Crystal; Symmetry; Case; Theory; Remark; Result; experimental value
rhombohedral Pb1 Sn1 Te2; R3m; (11-20) surface, 8.8 Å thick film; LDA; -; VBM depth below vacuum 4.84 eV; -
Sc6GeSe2S3; C2/m; -; PBEsol; -; "average DOS within approximately ±0.4 eV of the Fermi level 0.438 states/eV per atom; Hill-averaged shear modulus GH 58.16 GPa; VRH Young's modulus 145.3 GPa; Voigt-Reuss-Hill Poisson ratio ν_VRH 0.249; longitudinal wave speed cL in a polycrystal 6.233 km/s; polycrystalline transverse sound velocity 3.603 km/s"; -
monoclinic As2 Ga3 P1; Cc; (010) surface, 17.8 Å thick film; r2SCAN; -; specific surface energy 0.82 J/m2; -
monoclinic Ir1 Pd4 Pt5 Si5; C2; two solute atoms near each other; PBEsol; doubtful: the cells may differ in a second way, such as a distortion that only some of them made, so their differences needn't come from the stated change; energy of the pair relative to the two isolated defects -0.048 eV; -
monoclinic Ca3 Pt7 Zn2; C2/m; -; r2SCAN; -; average DOS within approximately ±0.4 eV of the Fermi level 0.471 states/eV per atom; -
TiNi3Al4; I4/mmm; (100) surface, 5.8 Å film; PBEsol; -; magnetic moment 0.00 μB/atom; -
tetragonal Au5 Bi1 Cu1; P4/mmm; Ni_Cu, 1 out of 4; rMS-RPBEl; doubtful: it includes the strain energy of another functional's geometry; substitution energy 0.46 eV; -
rhombohedral Li2 O6 Te1 Ti1; R3; Na_Li (3-fold site), 1 out of 8; M06-SX; -; "computed widest band gap in the vicinity of the Fermi level 4.617 eV; computed HOMO-LUMO gap 4.617 eV"; undoped Li2 O6 Te1 Ti1 (Pnn2): band gap 3.67 eV